DFT results

We ran SCAN on hexagonal VSi2 (+2% (11-20) biaxial strain, out-of-plane dimension fixed) and found that its N(E) within ~0.2 eV of EF is 0.564 states/eV per atom, its strain energy is 15.65 meV atom⁻¹ and its average in-plane stress (tensile positive) is 9.390 GPa. When LaPtSb in P3m1, No. 156 is calculated with HSE06 hybrid DFT, the volume is 25 Å³/atom. We ran HSE06 hybrid DFT on Sr2CdO3 in Immm, No. 71 and found that its calculated direct band gap is 3.528 eV. When cubic perovskite BaMoO3 in Pm-3m, No. 221 is calculated with WC, the lowest q = 0 optical phonon frequency ν_opt (minus sign if imaginary) is 144.2 1/cm. When MgYIr2Ga2 in P-3m1, No. 164 (biaxially strained by -2% in the (0001) plane) is calculated with BLYP, the N(E) within ~0.2 eV of EF is 0.322 states/eV per atom. We ran DFT (PBEsol) on VGe2 in I4/mmm, No. 139 and found that its lowest q = 0 optical phonon frequency ν_opt (minus sign if imaginary) is 172.7 1/cm. When Zr2RuHg in P4/mmm, No. 123 is calculated with optB86b-vdW, the N(E) within ~0.2 eV of EF is 0.726 states/eV per atom and the average band velocity magnitude at EF is 3.249 10⁵ m/s. When Ag4OSe in P4mm is calculated with DFT-LDA (remark: doubtful: it relaxed to a cell whose proportions differ from the given one's by over 8%), the elastic stiffness c11 is 103.1 GPa, the elastic stiffness c12 is 40.67 GPa, the elastic stiffness c13 is 28.79 GPa, the elastic stiffness c33 is 36.30 GPa and the elastic stiffness c44 is -2.40 GPa. When HfNbCu in P4/nmm is calculated with MS-PBEl, the E_form is -0.1 eV/atom. We ran DD-RSH-CAM on ScGaAlN3 in I4mm, No. 107 (at 4 GPa) and found that its calculated direct band gap is 2.181 eV. When half-Heusler ZrPdGe in F-43m, No. 216 is calculated with DFT (PBEsol), the volume is 19 Å³/atom. We ran r2SCAN meta-GGA on Na2MgSnSe4 in I-4, No. 82 (at 0.5 GPa) and found that its lattice constant a is 6.850 Å, its c lattice constant is 9.756 Å, its mass density is 3.663 g/cc, its average nearest-neighbor distance ⟨dNN⟩ is 2.627 Å, its minimum first-shell coordination distance d_min of Sn is 2.531 Å and its longest Sn bond length in the first coordination shell is 2.531 Å. We ran DFT (PBEsol) on face-centered cubic Li and found that its highest Γ-point phonon frequency of the simulation cell is 353.1 1/cm. We ran r²SCAN+D3(BJ)+SOC on Sr2ScAg3 in P4/mmm, No. 123 and found that its E_form is -0.2 eV/atom. We ran LDA+SOC on PtNi in R-3m, No. 166 (+1% (11-20) biaxial strain, out-of-plane dimension fixed) and found that its N(E) within ~0.2 eV of EF is 1.668 states/eV per atom, its highest spin magnetic moment among all atomic sites is 0.704 μ_B and its magnitude of the largest atomic orbital magnetic moment is 0.068 μ_B. Experiment gives unstrained Ni0.5Pt0.5 (alloy, Fm-3m) an ordered moment of 0.28 μB (for Ni, magnetic diffuse neutron scattering). When rock-salt ScP in Fm-3m, No. 225 is calculated with HSE06 hybrid DFT, the volume is 19 Å³/atom. Experiment gives it a volume of 18.74 Å³/atom (diffraction). When SrPdZn in P-6m2 is calculated with AM05, the N(E) within ~0.2 eV of EF is 0.427 states/eV per atom and the average band velocity magnitude at EF is 6.681 10⁵ m/s. We ran r2SCAN meta-GGA on Cs2AcLaS3O in Pm, No. 6 (remark: without LO-TO splitting) and found that its highest optical phonon frequency at Γ is 348 1/cm. When Ba4AsBr2Cl3 in Imm2, No. 44 is calculated with HSE06 hybrid DFT, the average distance d_avg from Cl to the 4 nearest atoms is 3.253 Å. We ran DD-r²SCANH on H6S2IBr in R3m and found that its calculated energy gap is 6.4 eV. When CsAgPbF6 in P312, No. 149 is calculated with SevenNet-l3i5 (machine-learned potential), the lowest q = 0 optical phonon frequency ν_opt (minus sign if imaginary) is 31.69 1/cm. When CaNi3ZnAl in P2/m, No. 10 (uniaxially strained by -1% along [100]) is calculated with DFT (PBEsol), the lowest q = 0 optical phonon frequency ν_opt (minus sign if imaginary) is 118.0 1/cm. We ran WC on Cs2Se in Fm-3m, No. 225 and found that its volume is 47 Å³/atom. We ran MACE-MPA-0 (machine-learned potential) on La3LuO6 in P3m1 and found that its E_form is -3.6 eV/atom.